Compound, Space group, Method, Result, measured
cubic Cu2RhSn, F-43m, r2SCAN meta-GGA, mean atomic volume 14 Å³ per atom, -
monoclinic silver phosphate, C2/c, r2SCAN meta-GGA, mean atomic volume 14 Å³ per atom, Ag3PO4 (P-43n): volume 13.68 Å³/atom (diffraction)
monoclinic ZrSnO4, P2/c, r²SCAN+rVV10, formation energy per atom -2.8 eV/atom, -
trigonal AsTeI, P3m1, vdW-DF3-opt2, interlayer sliding barrier 2.36 meV Å⁻²; sliding energy barrier (higher value if there are two interlayer gaps) 2.36 meV Å⁻², -
rhombohedral K2LiAlF6, -, r2SCAN meta-GGA, mean atomic volume 12 Å³ per atom, volume 12.56 Å³/atom (diffraction)
rhombohedral BaZn(CO3)2, R-3, r2SCAN meta-GGA, mean atomic volume 12 Å³ per atom, -
(110)-oriented cubic IrPtBe2 surface, Fm-3m, DFT (PBE), surface energy 2.4 J/m2, -
(001)-oriented orthorhombic La3Ru surface, Pnma, DFT (PBE), work function Φ 3.0 eV, -